Calculated properties

When Al_Ge in beta-Ge3N4 [P63/m, no. 176] (on 1 of 12 sublattice sites) is calculated with DFT-PBE, the substitution energy is -1.28 eV. We ran r2SCAN+D3(BJ) on a two-dimensional (2D) nanosheet of Bi3SbSe3Te3 [Cm, no. 8] (layer number N = 1) and found that its mean distance to the nearest neighbour is 2.905 Å, its height between the outermost atoms is 7.359 Å, its lattice constant a is 4.229 Å and its lattice constant b is 7.329 Å. When the (010) facet of GaAl2P3 [Imm2, no. 44] (17.5 Å thick layer) is calculated with PBE0@PBE, the electron affinity is 3.84 eV. We ran DFT-PBEsol on the (10-10) facet of δ2-MoN (10.0 Å thick layer) and found that its work function is 4.27 eV. Experiment gives MoN (phase not stated) a work function of 5.33 eV (capacitor top electrode material). When neutral V_O (site 2 of 2) in Li2MnSiO4 [Fmm2, no. 42] (32 atoms per supercell) is calculated with DFT-PBEsol, the largest shift of a host atom is 0.168 Å. We ran DFT-PBE on the (010) facet of CoFe [Cmmm, no. 65] (4.0 Å thick layer) and found that its mean distance to the nearest neighbour is 2.392 Å, its distance between the film's outermost nuclei is 2.062 Å and its shortest distance between two atoms is 2.330 Å. When chernovite (YAsO4) is calculated with SevenNet-l3i5 (machine-learned potential), the volume is 13.6 Å³ per atom. In the lab, it shows a volume of 12.40 Å³/atom (diffraction). When neutral V_Al in ordered Al0.5Ga0.5F3 [P4/mmm, no. 123] (32-atom supercell, referenced to the pure elements) is calculated with DFT-PBEsol, the formation energy is 17.48 eV.